Computed values

At the PBEsol level, a (001) film of LiCaAs (about 8 Å thick) shows an E_vac − E_CBM of 1.94 eV.
According to HSE06, intermetallic Ti5Sn3 (#193) has a DOS within ~0.4 eV of EF of 0.507 states/eV per atom.
According to HSE06, a (10-10)-oriented intermetallic LaCuGa surface (#189) (18.2 Å film) (remark: doubtful: it includes the strain energy of another functional's geometry) has an E_surf of 1.00 J/m2.
At the PET-OMAD-S (machine-learned potential) level, Mg2HgCdSSe3 (#8) shows a mean atomic volume of 26.4 Å³/atom.
According to BEEF-vdW, La3MnGaS7 (P63) (remark: not the ground state) has a maximum atom-resolved spin moment of 4.259 μB.
According to PET-OMat-S (machine-learned potential), intermetallic La4PtPd3 (#25) has an arithmetic mean of the Voigt and Reuss shear moduli of 13.92 GPa, a Young's modulus E in the Hill approximation of 39.05 GPa, an isotropic Poisson ratio (VRH) of 0.402, a polycrystalline longitudinal elastic wave velocity vl of 3.145 km s⁻¹, a shear sound speed (polycrystalline) of 1.271 km s⁻¹ and a θD^el of 145.1 K.
At the LDA level, a (10-10)-oriented surface of lanthanum silver aluminum germanide (La3AgAl3Ge2) (#189) (12.6 Å film) shows a vacuum work function of 2.63 eV.
According to r²SCAN, Cu3SbSe4 (#25) has a mean atomic volume of 22.9 Å³/atom. Experiment gives Cu3SbSe4 (I-42m) a volume of 22.59 Å³/atom (diffraction).
At the PBEsol level, the (11-20) surface of SrRhO6I (P312) (10.4 Å film) shows a valence band maximum below the vacuum level of 5.57 eV.
At the PBEsol+DMFT level, intermetallic NiAg2Cu4 (#8) shows a theoretical bandgap energy of 0.00 eV.
According to LDA, a 2D form of InBiSb2Se6 (#8) (2 layers) has an electron effective mass m* of 0.14 mₑ.
At the HISS level, a (111)-oriented surface of titanium indium oxide (Ti6In2O) (#225) (19.1 Å film) shows a vacuum work function of 4.46 eV.
At the HSE06+D3(BJ) level, zirconium telluride (ZrTe3) (#11) shows a DOS within ~0.4 eV of EF of 0.225 states/eV per atom.
According to PBEsol, Sr substituting for Ti in ε-Ti2N (P42/mnm) (1 in 16) has a DOS within ~0.4 eV of EF of 0.601 states/eV per atom.
At the r²SCAN+rVV10 level, TlSrSCl (#160) shows a unit-cell edge length a of 4.251 Å and a lattice parameter c of 23.21 Å.
At the PBEsol level, yttrium ruthenium silicide (YRuSi) (#129) shows a mean atomic volume of 18.7 Å³/atom.